Task: estimate the DFT-r2SCAN result for Ba₂AsI [R-3m].
Answer: volume 42.2 Å³/atom

Task: estimate the DFT-r2SCAN result for YAgO2 [R-3m].
Answer: volume 16.5 Å³/atom

Q: What does DFT-r2SCAN give for SrO₂ [C2]?
A: The volume is 15.2 Å³/atom.
Measurements on SrO2 (I4/mmm) find a volume of 13.76 Å³/atom (diffraction).

Q: What does DFT-r2SCAN give for SrLaMo [Pbcm]?
A: The volume is 37.4 Å³/atom.